First-principles data

With r2SCAN meta-GGA, we obtain for CsNaPbTe2 (space group I-4m2) a mass density of 4.87 g/cm³, an energy relative to competing phases of 41 meV per atom and a cohesive energy Ec of 2.73 eV/atom.

With r2SCAN+rVV10, we obtain for Ti3HgB2F2 (space group P3m1) a volume of 12.3 Å³ per atom.

Calculations on the calcium nickel zinc hydride Ca2Ni9ZnH (space group No. 35) with r2SCAN meta-GGA yield a mass density of 6.73 g/cm³, an energy relative to competing phases of 44 meV per atom, a cohesive energy Ec of 3.96 eV/atom and a DOS at EF of 0.68 per eV per atom.

Calculations on the lithium zirconium titanium nitride Li4ZrTiN4 (space group No. 8) with HSE06 hybrid DFT yield a calculated bandgap of 2.50 eV.

Calculations on the Ti-Nb-Mn-Ga compound TiNbMn2Ga (space group No. 107) with r2SCAN meta-GGA (remark: the magnetic order is undecided) yield a largest atomic magnetic moment of 3.19 Bohr magnetons, a μ0M of 0.42 T, a magnitude of the spin polarisation P at the Fermi energy of 5 % and an energy of the lowest non-ferromagnetic order relative to the ferromagnetic state of 17 meV per magnetic atom.

With HSE06 under pressure (with r2SCAN's cells and pressures), we obtain for the mercury fluoride HgF2 (space group No. 225) a HSE06 volume deformation potential of the minimum direct band gap of -0.21 eV.

With r2SCAN meta-GGA, we obtain for the thorium zirconium hydride ThZr2H7 (space group No. 109) a mass density of 7.25 g/cm³, an energy relative to competing phases of 49 meV per atom, a cohesive energy Ec of 3.92 eV/atom and a DOS at EF of 0.33 per eV per atom.

Calculations on the lithium nickel technetium oxide Li2NiTcO4 (space group No. 10) with r2SCAN+U yield a mass density of 5.28 g/cm³ and an energy relative to competing phases of 33 meV per atom.

With r2SCAN meta-GGA, we obtain for the hafnium niobium boride HfNbB3 (space group No. 63) a formation enthalpy of -0.97 eV/atom.

Calculations on RbNaH2S2 (space group I4/m) with HSE06 hybrid DFT yield a calculated direct band gap of 4.43 eV, a mass density of 2.22 g/cm³ and an energy relative to competing phases of 21 meV per atom.

Calculations on the cesium mercury sulfide Cs2Hg3S4 (space group No. 72) with r2SCAN+rVV10 yield a shear modulus μ of 13 GPa and an elastic modulus (E) of 33 GPa.

With r2SCAN meta-GGA, we obtain for VIrGe (space group F-43m) a magnetization M of 0.00 μB/atom.

Calculations on the Ba-Tl compound BaTl2 (space group No. 194) with r2SCAN meta-GGA yield a calculated bandgap of 0.00 eV.

With DD-RSH-CAM with spin-orbit coupling, we obtain for the rubidium tin antimonide Rb2SnSb2 (space group No. 72) a calculated bandgap of 1.46 eV.

Calculations on Ba3(AsO4)2 (space group R-3m) with DD-r2SCANH with spin-orbit coupling yield an offset of the lowest direct gap above the band gap computed with DD-r²SCANH of 0.21 eV.

Calculations on β-NV2 (space group No. 162) with r2SCAN+rVV10 yield a volume of 10.3 Å³ per atom.

With HSE06 hybrid DFT, we obtain for B2Cs2O6Zr (space group No. 166) a calculated direct band gap of 5.19 eV.

With r2SCAN meta-GGA, we obtain for BiO6SbSn (space group No. 149) a volume of 13.7 Å³ per atom.

With r2SCAN+rVV10, we obtain for KNaO6Sb2 (space group No. 121) a magnetization M of 0.00 μB/atom.

With r2SCAN meta-GGA, we obtain for Cu2(PO4)Cl (space group P21/c) a mass density of 3.97 g/cm³, an energy relative to competing phases of 115 meV per atom and a cohesive energy Ec of 4.36 eV/atom.

Calculations on the yttrium manganese germanide YMnGe (space group No. 129) with r2SCAN meta-GGA yield a magnetization M of 0.00 μB/atom.

Calculations on the cesium neptunium oxide CsNp2O7 (space group No. 129) with r2SCAN meta-GGA yield a formation enthalpy of -2.71 eV/atom.

Calculations on Tl4Mg2FeCl11 (space group Amm2) with r2SCAN+U+rVV10 yield a volume of 26.7 Å³ per atom.

With the RPA on the volume (on PBEsol's orbitals), we obtain for chalcopyrite AgGaTe2 a RPA equilibrium volume of 30.20 Å³ per atom. Measurements on AgGaTe2 (I-42d) find a volume of 29.51 Å³/atom (diffraction).

Calculations on the K-Pt-Bi compound K2PtBi (space group No. 38) with r2SCAN meta-GGA yield a magnetization M of 0.08 μB/atom.

Calculations on the cesium manganese palladium chloride Cs2MnPdCl6 (space group No. 139) with r2SCAN+U+rVV10 yield a largest atomic magnetic moment of 4.30 Bohr magnetons, a μ0M of 0.00 T and an energy of the lowest non-ferromagnetic order relative to the ferromagnetic state of -26 meV per magnetic atom.

Calculations on Na5RhSb2 (space group Ibam) with r2SCAN meta-GGA yield a volume of 23.8 Å³ per atom.

With r2SCAN meta-GGA, we obtain for Ba2TiReO6 (space group Fm-3m) a mass density of 7.75 g/cm³, an energy relative to competing phases of 2 meV per atom and a cohesive energy Ec of 6.21 eV/atom.

With HSE06 hybrid DFT, we obtain for the barium scandium zirconium selenide BaSc2ZrSe6 (space group No. 149) a calculated bandgap of 1.68 eV.

With r2SCAN+rVV10, we obtain for B2NpO6 (space group No. 5) an incompressibility of 54 GPa.

Calculations on the copper iron sulfide CuFeS2 (space group No. 14) with r2SCAN meta-GGA yield a formation enthalpy of -0.51 eV/atom. When CuFeS2 (tetragonal, I-42d) is measured, the formation enthalpy is -181 kJ/mol.

With r2SCAN meta-GGA, we obtain for Cl2SeZr (space group No. 62) a formation enthalpy of -1.87 eV/atom.